First-principles data

Within HSE06, Hf₂CSe(112̄0) in R3m (10.1 Å slab) is found to have a calculated band gap of 0.00 eV. HfNb₂WSi₂ in Fmm2 was studied in HSE06, where its calculated band gap equals 0.00 eV. Y₂NiAs₂ in P6₃/mmc was studied in HSE06, where its calculated band gap equals 0.00 eV. Within HSE06, CsMnVCl₆(112̄0) in P312 (12.6 Å slab) is found to have a calculated band gap of 2.61 eV. Within LDA, NiAg₂Cu₂Ir₂ in Cm is found to have a calculated band gap of 0.00 eV. Within TASK, the (100) surface of GeO2 in Pnma (7.2 Å film) is found to have a calculated band gap of 3.70 eV. When bulk GeO2 (rutile, P42/mnm) is measured, the band gap is 4.68 eV (10 K, optical absorption). Y₄ScS₄ in I4/m was studied in r2SCAN, where its calculated band gap equals 0.00 eV. Within HSE12, a (010)-oriented film of Ta₃Al (thickness t ≈ 10 Å (ordered-cell indices), In substitution at the outermost Al sites) is found to have a calculated band gap of 0.00 eV. AgCuNiSn(100) in Ama2 (8.7 Å slab) was studied in HSEsol, where its calculated band gap equals 0.00 eV. Within HISS, a (001)-oriented film of Nb₂Ru (around 10 Å in thickness) is found to have a calculated band gap of 0.00 eV. Within r2SCAN, In₄AlP₄Sb(100) in I4̄m2 (4.2 Å slab) is found to have a calculated band gap of 1.22 eV. The (110) surface of ZrTiPdIn in P4mm (8.5 Å film) was studied in PBEsol, where its calculated band gap equals 0.00 eV.